Computed values

Formula & Symmetry & Case & Theory & Result & experiment \\
\hline
I$_{2}$NbSe$_{16}$Ta$_{3}$ & F222, no. 22 & +1% [001] uniaxial strain & DFT-PBEsol & lattice constant a 12.75 Å; lattice constant b 13.28 Å; lattice constant c 13.51 Å; density 6.251 g/cm³; mean distance to the nearest neighbour 2.523 Å; shortest distance from Ta to its first shell of neighbours 2.581 Å & - \\
AsBi$_{4}$BrO$_{4}$ & C2/m, no. 12 & - & DFT-PBE & lattice constant a 12.94 Å; lattice constant b 3.937 Å; lattice constant c 8.146 Å; density 8.701 g/cm³; mean distance to the nearest neighbour 2.453 Å; β of the conventional cell 104.1 ° & - \\
H$_{2}$Mg$_{4}$O$_{5}$ & P$\bar{3}$m1, no. 164 & - & PBE+D3(BJ) & lattice constant a 3.029 Å; lattice constant c 11.92 Å; density 3.143 g/cm³; mean distance to the nearest neighbour 1.694 Å; shortest distance from Mg to its first shell of neighbours 2.047 Å; longest distance from Mg to its first shell of neighbours 2.131 Å & - \\
GaH$_{4}$Rb & I$\bar{4}$m2, no. 119 & - & DFT-PBEsol & lattice constant a 6.685 Å; density 2.688 g/cm³ & - \\
ferberite (FeO$_{4}$W) & - & +0.8% [001] uniaxial strain & DFT-PBE & lattice constant a 4.713 Å; lattice constant b 5.729 Å; lattice constant c 5.030 Å; density 7.427 g/cm³; mean distance to the nearest neighbour 1.909 Å; shortest distance from O to its first shell of neighbours 1.828 Å & FeO4W (P2/c): a = 4.725, b = 5.696, c = 4.95 Å (neutron powder diffraction, on the paper's own axes); unstrained FeO4W (ferberite, P2/c): density = 7.5 g/cm³ (natural mineral) \\
C$_{5}$GeSi$_{6}$ & P31m, no. 157 & +2% equibiaxial strain in (0001) & DFT-PBE & lattice constant a 5.709 Å; lattice constant c 5.294 Å; density 3.348 g/cm³; mean distance to the nearest neighbour 1.969 Å; shortest distance from Ge to its first shell of neighbours 2.297 Å; longest distance from Ge to its first shell of neighbours 2.304 Å & - \\
NbP & I4$_{1}$md, no. 109 & - & DFT-PBEsol & lattice constant a 3.319 Å; lattice constant c 11.28 Å; density 6.620 g/cm³; mean distance to the nearest neighbour 2.518 Å; shortest distance from P to its first shell of neighbours 2.518 Å; longest distance from P to its first shell of neighbours 2.523 Å & a = 3.334, c = 11.378 Å (β, NbAs type), density = 6.48 g/cm³ (β) \\
Al$_{2}$C$_{4}$Ta$_{3}$Ti$_{3}$ & P$\bar{3}$m1, no. 164 & - & DFT-PBE & lattice constant a 3.097 Å; lattice constant c 18.93 Å; density 8.324 g/cm³; mean distance to the nearest neighbour 2.272 Å; shortest distance from C to its first shell of neighbours 2.087 Å; longest distance from C to its first shell of neighbours 2.225 Å & - \\
BiFe$_{2}$LaO$_{6}$ & R32, no. 155 & antiferromagnetic order between adjacent (0001) planes & DFT-PBEsol & lattice constant a 5.551 Å; lattice constant c 13.21 Å; density 7.849 g/cm³; mean distance to the nearest neighbour 2.060 Å & - \\
GeSi$_{7}$ & C2/m, no. 12 & - & DFT-r2SCAN & lattice constant a 25.33 Å; lattice constant b 3.866 Å; lattice constant c 6.691 Å; density 2.739 g/cm³; mean distance to the nearest neighbour 2.357 Å; β of the conventional cell 95.03 ° & - \\
I$_{2}$Sr & Pnma, no. 62 & +1.5% [100] uniaxial strain & DFT-PBE & lattice constant a 12.76 Å; lattice constant b 5.011 Å; lattice constant c 8.496 Å; density 4.174 g/cm³; mean distance to the nearest neighbour 3.350 Å; shortest distance from Sr to its first shell of neighbours 3.326 Å & I2Sr (Pnma): a = 12.328, b = 4.92, c = 8.384 Å (diffraction, on the paper's own axes); unstrained I2Sr (Pbca): density = 4.55 g/cm³ \\
La$_{2}$O$_{2}$Se & P$\bar{3}$m1, no. 164 & +2% [0001] uniaxial strain & DFT-PBEsol & lattice constant a 4.028 Å; lattice constant c 7.239 Å; density 6.348 g/cm³; mean distance to the nearest neighbour 2.554 Å; shortest distance from O to its first shell of neighbours 2.411 Å; longest distance from O to its first shell of neighbours 2.426 Å & unstrained La2O2Se (P-3m1): a = 4.07, c = 7.124 Å (diffraction) \\
NbTi & Cmmm, no. 65 & +2% equibiaxial strain in (010) & DFT-PBE & lattice constant a 3.327 Å; lattice constant b 4.522 Å; lattice constant c 4.734 Å; density 6.564 g/cm³; mean distance to the nearest neighbour 2.807 Å; shortest distance from Ti to its first shell of neighbours 2.807 Å & - \\
Mo3ReS5Se3 & Cm & -2.4% biaxial strain in the (100) plane & PBE+D3(BJ) & lattice constant a 25.52 Å; lattice constant b 3.097 Å; lattice constant c 5.381 Å; density 6.960 g/cm³; mean distance to the nearest neighbour 2.417 Å; shortest distance from Mo to its first shell of neighbours 2.382 Å & - \\
AlGaP$_{2}$ & P3m1, no. 156 & -0.75% [11$\bar{2}$0] uniaxial strain & DFT-PBE & lattice constant a 3.883 Å; lattice constant c 12.79 Å; density 3.171 g/cm³; mean distance to the nearest neighbour 2.375 Å; shortest distance from Al to its first shell of neighbours 2.373 Å; longest distance from Al to its first shell of neighbours 2.390 Å & - \\
LiBiCr4O8 & I-4m2 & - & DFT-PBEsol & lattice constant a 6.093 Å; lattice constant c 8.350 Å; density 5.913 g/cm³; mean distance to the nearest neighbour 2.007 Å; shortest distance from Bi to its first shell of neighbours 2.165 Å; longest distance from Bi to its first shell of neighbours 2.165 Å & - \\